InMo4S8 (F-43m, #216) by MACE-MPA-0 (machine-learned potential) → bulk modulus 95 GPa
B2 FeCo (Pm-3m, #221), -3% uniaxial strain parallel to [110] by MEAM (force field) → lowest optical phonon at the zone centre (negative if imaginary) 274.7 cm⁻¹
WN (tungsten mononitride) (I4/mmm, #139), +2.4% isotropic strain within the (001) plane by PBE → lattice constant a 2.902 Å, lattice constant c 11.85 Å, density 13.18 g/cm³, mean distance to the nearest neighbour 2.122 Å, shortest distance from W to its first shell of neighbours 2.122 Å, longest distance from W to its first shell of neighbours 2.122 Å; vs experiment: unstrained WN (hexagonal, P-6m2): density 15940 kg/m³
Ti2PbBaO6 (Amm2, #38), under uniaxial strain of +1.6% in the [001] direction, other dimensions fixed by PBEsol → mean electron effective mass 0.80 m_e
Al2YLaO6 (P4/mmm, #123) by PBE → volume 11 Å³/atom
zinc-blende gallium nitride, +2% isotropic strain within the (110) plane by LDA → volume 12 Å³/atom; vs experiment: unstrained GaN (P63mc): volume 11.52 Å³/atom (diffraction)
LiBaF3 (lithium barium fluoride) (Pm-3m, #221) by LDA (remark: without LO-TO splitting) → highest zone-center phonon frequency 446 cm-1
SnRuSr2O6 (I4/m, #87), -0.8% isotropic strain within the (001) plane by PBEsol → strain normal to the (001) plane 0.613 %